Calculated properties

Experimentally, LiNbO3 (R3c) has a volume of 10.62 Å³/atom (diffraction). We ran PBEsol on LiNbO3 [P21/c] and found that its cell volume per atom is 12.0 Å3/atom.
When an atomically thin sheet of WSe2 is calculated with revPBE, the in-plane ⟨Y2D⟩ is 111.0 N/m.